PbSnSe2 (space group P4/mmm) (+1.6% biaxial strain in the (001) plane) was studied in BEEF-vdW, where its volume per atom equals 31 Å3/atom.
Within LDA+SOC, InCu₄Mn (space group F-43m, no. 216) is found to have a magnetic moment per atom of 0.7 μ_B/atom.
ordered Cd₀.₄Hg₀.₄Zn₀.₂Se (space group R3m, no. 160) (+1.2% biaxial strain in the (10-10) plane) was studied in PBEsol, where its E_strain equals 1.734 meV atom⁻¹ and its mean in-plane stress σ∥ (positive = tensile) equals 0.866 GPa.
Within PBEsol, FeK₂GeTe₄ (space group I-42m, no. 121) (-0.5% uniaxial strain along [001]) (remark: doubtful: the gap is so narrow that the bands may be crossed or inverted) is found to have a calculated Eg of 0.0 eV.
BP (space group P-6m2, no. 187) was studied in TM, where its volume per atom equals 10 Å3/atom. Measurements on BP (F-43m) find a volume of 11.68 Å³/atom (diffraction).
Within r2SCAN, Ir₂Si₃ (space group P-3m1, no. 164) (on the lattice of Co2Si3) is found to have a DOS within ~0.2 eV of EF of 0.166 states/eV per atom, a direction-averaged ωp of 4.598 eV, an ab-plane unscreened plasma frequency of 4.842 eV, a free-carrier plasma energy in the c direction of 4.067 eV, a (ρλ)_avg over directions of 18.68 10⁻¹⁶ Ω m² and a basal-plane ρλ of 17.84 10⁻¹⁶ Ω m².
Within r2SCAN+rVV10, GaSc₂YO (space group P4/mmm, no. 123) is found to have a ΔEf of -1.6 eV per atom.
AlN (space group P6₃/mmc, no. 194) was studied in HSE12, where its calculated minimum direct band gap equals 7.178 eV. Measurements on AlN (F-43m) find a smallest direct gap of 5.93 eV (film, spectroscopic ellipsometry).
T′-CuLa₂O₄ (space group I4/mmm, no. 139) (-2.25% biaxial strain in the (100) plane, other dimensions held) was studied in r2SCAN, where its DOS within ~0.2 eV of EF equals 0.106 states/eV per atom, its E_strain equals 14.38 meV atom⁻¹ and its mean in-plane stress σ∥ (positive = tensile) equals -7.578 GPa.
W₃V₂TaC₃ (space group P3m1, no. 156) was studied in PBEsol, where its intrinsic resistivity at 300 K equals 14 μΩ·cm.
Sr₂As₂O₂TeSe₂ (space group C2/m, no. 12) was studied in r2SCAN+D3(BJ) (remark: doubtful: it includes the strain energy of another functional's geometry), where its energy of mixing ΔE_mix (reference states: Sr₂As₂O₂Te₃ and Sr₂As₂O₂Se₃, both in space group C2/m) equals 15.56 meV atom⁻¹.
Within r2SCAN, Al2Ga2SnAs2Se (space group C2) is found to have a volume per atom of 25 Å3/atom.
Within PET-MAD-S 1.6 (machine-learned potential), Co₃Si (space group P6₃/mmc, no. 194) (+2.4% uniaxial strain along [0001]) is found to have an E_strain of 6.766 meV atom⁻¹ and a uniaxial stress (tension positive) of 8.942 GPa.
WC-type RuB (-2% biaxial strain in the (10-10) plane) was studied in SG4, where its DOS within ~0.2 eV of EF equals 0.288 states/eV per atom, its average Fermi velocity equals 6.520 10⁵ m/s, its E_strain equals 19.08 meV atom⁻¹ and its mean in-plane stress σ∥ (positive = tensile) equals -15.57 GPa.
Within PBEsol, Zr₂CO (space group R-3m, no. 166) (-1% uniaxial strain along [0001]) is found to have an intrinsic resistivity at 300 K of 15 μΩ·cm.
Within r2SCAN, CdAuNiSr (space group R3m, no. 160) is found to have a volume per atom of 23 Å3/atom.